Calculated properties

Calculations on the iron antimonide FeSb (space group P6_3/mmc) (FM state) with DFT (PBE) yield a formation energy per atom of 0.02 eV per atom. Experiment gives FeSb (P63/mmc) a formation enthalpy of -10 kJ/mol, or -0.0518 eV/atom (298 K).
Calculations on the aluminum tantalum oxide AlTaO4 (space group C2/m) with LAK (remark: doubtful: it includes the strain energy of another functional's geometry) yield a formation energy per atom of -3.29 eV per atom.
With PET-MAD-S 1.6 (machine-learned potential), we obtain for intermetallic Ba4AlSn3 (space group Pmm2) a min. optical phonon freq. at Γ (imag. as negative) of 30.01 cm^-1.
With DFT (PBE), we obtain for the lanthanum nickel boride La8Ni5B12 (space group C2/m) a formation energy per atom of -0.13 eV per atom.
With SevenNet-0 (machine-learned potential), we obtain for the platinum nickel germanide PtNi3Ge4 (space group Pmc2_1) (+3% [100] uniaxial strain) a strain energy per atom of 2.023 meV per atom and a uniaxial stress σ (positive in tension) of 1.645 GPa.
With vdW-DF-C09, we obtain for the lead aluminum zirconium oxide PbAl2ZrO6 (space group R32) (keeping the BaAl2ZrO6 lattice) a directional harmonic mean hole mass ⟨1/mh*⟩⁻¹ of 1.380 m_e.
Calculations on the gallium aluminum arsenide Ga2AlAs3 (space group P3m1) with DFT (LDA) yield a crystal density of 4.870 g cm⁻³, an average nearest-neighbor distance ⟨dNN⟩ of 2.432 Å, an a of 3.977 Å, a c lattice constant of 9.738 Å and an average As-site bond length (4 nearest neighbors) of 2.435 Å.
With DFT (PBEsol), we obtain for rhombohedral GeTe (under 6 GPa pressure) an a of 4.051 Å, a c lattice constant of 9.997 Å, a crystal density of 7.022 g cm⁻³, an average nearest-neighbor distance ⟨dNN⟩ of 2.798 Å, a shortest Te–X distance (X in the first shell) of 2.798 Å and a longest Te bond length in the first coordination shell of 2.949 Å. Experiment gives GeTe (rhombohedral, R3m) at ambient pressure a = 4.156, c = 10.663 Å. Experiment gives GeTe (rhombohedral, low-temperature, R3m) at ambient pressure a density of 6.29 g/cm³ (x-ray density).